Li8TiO6 (space group R-3) was studied in DFT-PBEsol (remark: without LO-TO splitting), where its highest Γ-point phonon frequency equals 656 cm^-1.

Within SevenNet-0 (machine-learned potential), GeSi₃O₈ (space group C2/m) ((001)-plane biaxial strain: -2.4%, cell clamped out of plane) (remark: without LO-TO splitting) is found to have a highest Γ-point phonon frequency of 984 cm^-1.

LaCu2Si2 (space group I4/mmm) was studied in DFT-PBE (remark: without LO-TO splitting), where its highest Γ-point phonon frequency equals 367 cm^-1.

Experiment gives Si3N4 (beta, P63/m) a highest zone-centre phonon of 1045 cm⁻¹ (ceramic, 300 K, micro-Raman). willemite-II Si3N4 (space group I-43d) was studied in DFT-PBEsol (remark: without LO-TO splitting), where its highest Γ-point phonon frequency equals 921 cm^-1.